At the optB88-vdW level, a (100)-oriented tetragonal GaRhSr surface [P4/nmm, no. 129] (film 13.1 angstroms in thickness) (remark: doubtful) shows a density of states within about 0.2 eV of the Fermi level of 0.586 states/eV per atom.
According to hybrid DFT (HSE06), an Au-for-Cu substitution (Au_Cu) in alpha-CuI₂O₆ (1 of 4 replaced) (remark: doubtful) has a calculated widest gap near the Fermi level of 2.085 eV.
According to DFT (r2SCAN), a (100)-oriented monoclinic CsAsF₄ surface [C2, no. 5] (film 19.0 angstroms in thickness) has a surface energy of 0.1 J/m2.
At the hybrid DFT (HSE06) level, a H-for-O substitution (H_O) (1-fold site) in orthorhombic Bi₂SiO₅ [Cmc2₁, no. 36] (1 of 20 replaced) shows a calculated widest gap near the Fermi level of 3.747 eV and a calculated gap between filled and empty levels of 0.000 eV.
According to HISS, orthorhombic perovskite FeNaF₃ has a largest spin moment on one atom of 3.607 μB. In experiments on FeNaF3 (Pnma), the ordered moment is 4.25 μB (for Fe, at 2 K, by neutron diffraction, on a powder).
According to DFT (LDA), the neutral Ge vacancy (V_Ge) (site 4 of 6) in rhombohedral SnGe₃ [R3m, no. 160] (periodic cell with 32 atoms) has a density of states within about 0.4 eV of the Fermi level of 0.186 states/eV per atom.
According to r2SCAN+D4, a (010)-oriented monoclinic Ba₂SiO₄ surface [P2₁/m, no. 11] (film 14.2 angstroms in thickness) has an electron affinity of 1.2 eV.
According to DFT (r2SCAN), an Al-for-Si substitution (Al_Si) (site 4 of 7) in monoclinic Si₇C₃ [Cm, no. 8] (1 of 21 replaced) has a density of states within about 0.4 eV of the Fermi level of 0.061 states/eV per atom.
At the DFT (r2SCAN) level, a Zn-for-Al substitution (Zn_Al) in hexagonal AlB₂ [P6/mmm, no. 191] (1 of 8 replaced) shows a substitution energy of 0.8 eV.
According to PET-MAD-S 1.6 (machine-learned potential), an Al-for-Zn substitution (Al_Zn) in trigonal ZnLi₂Si [P-3m1, no. 164] (1 of 18 replaced) has a substitution energy of 0.2 eV.
At the HISS level, a (110)-oriented monoclinic Mn₃Cd₂O₈ surface [C2/m, no. 12] (film 15.1 angstroms in thickness) (remark: not the ground state) shows an electron affinity of 4.2 eV.
According to DFT (PBEsol), Ni substituting for Cu in AuCuGa2O4 [P-6m2] (1 in 4) has a net spin moment of the cell of 1 μB and a largest spin moment on one atom of 0.628 μB.